DFT results

LDA gives α-SnO (space group P4/nmm) an atomic volume of 16.7 Å3/atom. In experiments on it, the volume is 17.48 Å³/atom (diffraction).
RPBE predicts that MnFeCo3Pd3 (space group P4mm) (+1.6% biaxial strain in the (001) plane, other dimensions held) has a magnetic moment per atom of 1.62 μ_B/atom.
TPSS predicts that WC (space group P6_3mc) has a density of states N(E) averaged over approximately EF ± 0.2 eV of 0.417 states/eV per atom.
PBE gives CsVBr3 (space group P6_3/mmc) (biaxially strained by +4.5% in the (10-10) plane, cell otherwise fixed) (remark: not the ground state) a computed band gap of 1.00 eV.
GFN1-xTB (tight binding) predicts that 8H-SiC (space group P6_3mc) (-0.5% uniaxial strain parallel to [1-100]) has a strain energy of 0.310 meV per atom and a uniaxial stress σ (positive in tension) of -1.760 GPa.
PBEsol gives SrB6 (space group Pm-3m) (-0.8% uniaxial strain parallel to [110]) a min. optical phonon freq. at Γ (imag. as negative) of 157.1 1/cm.
rev-vdW-DF2 gives GeSiCSn (space group P3m1) (at 1 GPa) a relative volume variation of -1.520 %.
PET-OMAD-S (machine-learned potential) gives cubic CsPbF3 (space group Pm-3m) an atomic volume of 22.3 Å3/atom. Experimentally, it has a volume of 22.12 Å³/atom (diffraction).